AuZn4 (space group I4/mmm) / HSE06 hybrid DFT (remark: doubtful: this method may have relaxed the cell to another structure than the given one) / energy of formation: -0.1 eV/atom
VMn3Sn2C2 (space group P3m1) / GGA-PBEsol / net moment: 0.7 μB/atom
delafossite ScCuO2 (space group R-3m), -2.4% uniaxial strain along [0001] / r2SCAN meta-GGA / theoretical band gap: 2.5 eV; vs measured: unstrained ScCuO2 (3-layer polytype, R-3m): optical gap 3.88 eV (powder, UV-vis absorption spectra)
A15 Nb3Rh, +1% biaxial strain in the (111) plane / r2SCAN meta-GGA / theoretical band gap: 0.0 eV; vs measured: unstrained Nb3Rh (A15, Pm-3n): band gap 0 eV (a metal, no gap)
CaCdAsH (space group P63mc) / evGW0@PBEsol / theoretical smallest direct gap: 2.008 eV
Ga3B4P7 (space group R3m) / PET-OMat-S (machine-learned potential) / bulk modulus: 111 GPa
InGa4Al2As7 (space group R3m) / r2SCAN meta-GGA / theoretical band gap: 0.8 eV
Mo2Rh (space group I4/mmm) / vdW-DF2 / density of states within about 0.2 eV of the Fermi level: 0.623 states/eV per atom / mean Fermi velocity: 5.337 10⁵ m/s / Drude plasma energy (mean over directions): 5.929 eV / Drude plasma energy (in the basal plane): 6.220 eV / Drude plasma energy (along c): 5.300 eV / resistivity times mean free path, ρλ (mean over directions): 9.989 10⁻¹⁶ Ω m²
BaV2O6 (space group Pbam) / HISS / theoretical band gap: 4.2 eV
K2TaNb5O16 (space group P1) / SevenNet-0 (machine-learned potential) / volume: 14 Å³/atom
BaSr2S3 (space group Immm) / WC (remark: doubtful: it includes the strain energy of another functional's geometry) / energy of formation: -2.0 eV/atom
CuInGeS4 (space group I-4), +2% biaxial strain in the (100) plane / GGA-PBEsol (remark: doubtful) / mean electronic relative permittivity: 7.930 / long-wavelength refractive index (mean over directions): 2.816
Ga2SiTe (space group I-42d), -1% uniaxial strain along [001] / PBEsol+D3 / energy relative to the unstrained cell: 0.500 meV/atom / uniaxial stress, positive in tension: -0.611 GPa
Li2BaSnO4 (space group I-42m), on the lattice of Li2BaGeO4 / r2SCAN meta-GGA / theoretical band gap: 3.4 eV
Zr3In2Al (space group P4/mmm) / OFR2 / volume: 21 Å³/atom
SrRh2Zn (space group R-3m) / r2SCAN meta-GGA / resistivity times mean free path, ρλ (in the basal plane): 16.80 10⁻¹⁶ Ω m² / resistivity times mean free path, ρλ (along c): 187.8 10⁻¹⁶ Ω m²